| Compound | Symmetry | System | Functional | Remark | Result | measured |
|---|---|---|---|---|---|---|
| Ge1 Hf1 O4 | P312 | - | MACE-MPA-0+D3(BJ) (machine-learned potential) | doubtful: it relaxed to a cell whose proportions differ from the given one's by over 8% | lowest zone-center optical phonon frequency (negative if imaginary) -103.4 cm-1 | - |
| ordered CdSe0.2Te0.8 | I4/mmm | under 4 GPa | LDA | - | N(E) within ~0.2 eV of EF 0.411 states/eV per atom | - |
| liberite (lithium beryllium silicate) | - | uniaxial strain ∥ [010]: +1.5% | PBEsol | - | E_strain 0.948 meV atom⁻¹; uniaxial tensile stress (negative in compression) 2.588 GPa | - |
| h-BN-type magnesium oxide | - | under 4 GPa | r2SCAN | - | lowest zone-center optical phonon frequency (negative if imaginary) 301.0 cm-1 | - |
| Ag1 Cu2 Ni1 | I-4m2 | uniaxial strain ∥ [110]: -1.2% | PET-MAD-S 1.6 (machine-learned potential) | - | E_strain 0.897 meV atom⁻¹; uniaxial tensile stress (negative in compression) -1.879 GPa | - |
| ordered In0.25Al0.75P0.5As0.5 | Pm | +2.4% isotropic strain within the (001) plane | GFN1-xTB (tight binding) | - | cell volume per atom 23.2 A^3/atom | - |
| Au1 Mg3 | P6_3/mmc | - | PBE+D3(BJ) | - | heat of formation -0.39 eV atom⁻¹ | - |
| Al1 In1 O6 Zn3 | R3m | uniaxial [0001] strain of +2%, laterally clamped | PBEsol | without LO-TO splitting | maximum zone-center phonon frequency (no LO-TO splitting) 640 cm-1 | - |
| ordered Hg0.5Zn0.5Se | P3m1 | +1% isotropic strain within the (0001) plane | PBEsol | - | E_strain 1.340 meV atom⁻¹; half-trace of the in-plane stress tensor (compression negative) 0.895 GPa | - |
| chalcopyrite silver gallium sulfide | - | +3% isotropic strain within the (001) plane | PBE0@PBE | - | calculated band gap 2.65 eV | unstrained AgGaS2 (I-42d): band gap 2.73 eV |
| MnSe | P63/mmc | - | HSE06 | not the ground state | maximum local spin moment 4.296 Bohr magnetons | - |
| Heusler FeCo2Si | - | - | PBE | - | mean Fermi speed 2.831 10⁵ m/s; maximum local spin moment 2.713 Bohr magnetons | ordered moment 2.6 μB (L2_1 full Heusler, for Fe, 300 K, XMCD at L2) |
| ordered Ga0.5Al0.5P0.5Sb0.5 | R3m | +3% equibiaxial strain in (10-10), other strain components zero | PBEsol | - | lowest zone-center optical phonon frequency (negative if imaginary) 72.22 cm-1 | - |
| MnPtNi2 | Pmmm | - | WC | not the ground state | N(E) within ~0.2 eV of EF 1.422 states/eV per atom; mean Fermi speed 2.144 10⁵ m/s; electron spin polarization in an energy window around EF 19.65 %; maximum local spin moment 3.097 Bohr magnetons | - |
| Ir1 Pd2 Pt1 Si4 | Pm | - | SevenNet-l3i5 (machine-learned potential) | - | cell volume per atom 15.0 A^3/atom | - |
| ordered Nb4NiSn0.5Si0.5 | P422 | - | PBEsol | - | lattice parameter a 6.250 Å; cell parameter along the c axis 5.050 Å; D_calc 8.479 g/cm^3; average nearest-neighbor distance 2.550 Å; shortest Sn–neighbor distance in the first coordination shell 2.525 Å; longest center-to-vertex distance in the Sn coordination polyhedron 2.797 Å | - |
| As1 Ga4 N3 | P3m1 | - | PET-OMat-S (machine-learned potential) | - | heat of formation -0.23 eV atom⁻¹ | - |
| mullite-type Bi2Al4O9 | - | +1% isotropic strain within the (001) plane | PBEsol | - | lattice parameter a 7.768 Å; b 8.231 Å; cell parameter along the c axis 5.681 Å; D_calc 6.125 g/cm^3; average nearest-neighbor distance 1.861 Å; shortest O–neighbor distance in the first coordination shell 1.751 Å | Bi2Al4O9 (Pbam): a = 7.722, b = 8.112, c = 5.703 Å (diffraction, on the paper's own axes); unstrained Bi2Al4O9 (Pbam): density 6220 kg/m³ |
| Mo1 Re1 Se4 | P-6m2 | - | rev-vdW-DF2 | - | cell volume per atom 20.3 A^3/atom | - |
| Ba2LaCu3O7 | Pmmm | -3% uniaxial strain along [001] | PBEsol | doubtful | N(E) within ~0.4 eV of EF 0.377 states/eV per atom | - |
| C1 Cl2 P2 Sr2 | C2/m | -3% isotropic strain within the (001) plane | LDA | - | electron effective mass 1.21 m_e | - |
| Sn4SSe2Te | Cm | - | r²SCAN+rVV10 | doubtful: it includes the strain energy of another functional's geometry | heat of formation -0.40 eV atom⁻¹ | - |
| ordered W0.5Mo0.5SSe | - | nanosheet | revPBE | - | calculated direct gap Eg,dir 1.602 eV | - |
| Al1 Ga2 In3 N6 | P3m1 | - | PBEsol | - | cell volume per atom 13.2 A^3/atom | - |
| Pt1 Se2 Te4 Ti2 | P3m1 | - | rev-vdW-DF2 | - | N(E) within ~0.2 eV of EF 0.506 states/eV per atom | - |
| Hf2 O8 Si1 Zr1 | Cmmm | - | r2SCAN | - | D_calc 7.428 g/cm^3; average nearest-neighbor distance 1.920 Å; lattice parameter a 6.574 Å; b 6.612 Å; cell parameter along the c axis 6.215 Å; avg. NN distance at the Si site (6 neighbors) 1.830 Å | - |
| Cd6 S1 Se5 | P3m1 | [0001], [11-20] shear strain component = +2.25% | PBE+D4 | - | calculated direct gap Eg,dir 0.597 eV | - |
| ordered In0.75Ga0.25P | Cmmm | - | PBEsol | without LO-TO splitting | maximum zone-center phonon frequency (no LO-TO splitting) 278 cm-1 | - |
| As2 Ru2 Sr1 | I4/mmm | uniaxial strain ∥ [100]: -2% | PBEsol | - | calculated band gap 0.00 eV | unstrained As2 Ru2 Sr1 (I4/mmm): band gap 0 eV (a metal, no gap) |
| MgVPBr | P4/mmm | - | PET-OMat-S (machine-learned potential) | - | cell volume per atom 19.2 A^3/atom | - |
| ordered Mg0.25Zn0.75O | P3m1 | - | MACE-MPA-0 (machine-learned potential) | - | cell volume per atom 12.3 A^3/atom | - |
| O4 Ti1 W1 | I-4m2 | - | LDA | - | calculated band gap 0.00 eV | - |